Computed values

| crystal | space group | system | functional | remark | result | experiment |
|---|---|---|---|---|---|---|
| AgSc3Mg4(110) slab | P4/mmm, #123 | 9.8 Å thick film | HSE06 hybrid DFT | - | density of states within about 0.2 eV of the Fermi level 0.676 states/eV per atom | - |
| RuCr3VMn3 | Pmmm, #47 | - | OFR2 | doubtful | net moment 0.5 μB per atom | - |
| TaYN2O | Pnma, #62 | - | GGA-PBEsol | - | volume 12 Å³ per atom | - |
| Fe3Co | I4/mmm | neutral O interstitial, 32-atom cell | vdW-DF2 | - | density of states within about 0.4 eV of the Fermi level 0.978 states/eV per atom; spin polarisation near the Fermi level -6.20 %; net spin moment of the cell 67.53 μB; largest spin moment on one atom 2.531 μB | - |
| rubidium tetrachloroaurate (RbAuCl4) | C2/c, #15 | neutral O in an interstitial position, 36-atom simulation cell | HSE06 hybrid DFT | - | calculated widest gap near the Fermi level 2.737 eV; calculated gap between filled and empty levels 2.737 eV | undoped RbAuCl4 (layered ABX4 type, monoclinic, C2/c): optical gap = 2.37 eV (powder absorption spectroscopy) |
| CaRu2BGe2 | P4/mmm | - | SCAN | - | density of states within about 0.4 eV of the Fermi level 0.336 states/eV per atom | - |
| AgRbBr3 | I4/m, #87 | - | r2SCAN meta-GGA | - | volume 31 Å³ per atom | - |
| ordered W0.25Mo0.75SSe | P-6m2, #187 | neutral Se antisite on the Mo site (next to 6 S), 36-atom simulation cell | r2SCAN+D3(BJ) | doubtful | net spin moment of the cell 0.125 μB; largest spin moment on one atom 0.053 μB | - |
| HfZrMoIr | F-43m | (110) surface, 11.5 Å film | HSE06 hybrid DFT | - | work function 4.1 eV | - |
| AlAg2Pd3 | C2/m, #12 | Pb incorporated on the Al sublattice, 1 of 6 replaced | HSE06 hybrid DFT | - | density of states within about 0.4 eV of the Fermi level 0.230 states/eV per atom | - |
| Ag2IrF6 | P-31m | Pb substituting for Ag, 1 in 6 | N12 | - | density of states within about 0.4 eV of the Fermi level 0.642 states/eV per atom; spin polarisation near the Fermi level -37.53 %; net spin moment of the cell 1.995 μB; largest spin moment on one atom 0.455 μB | - |
| ordered SnSe0.75S0.25Te | Cm, #8 | - | HSEsol | - | density of states within about 0.4 eV of the Fermi level 0.175 states/eV per atom | - |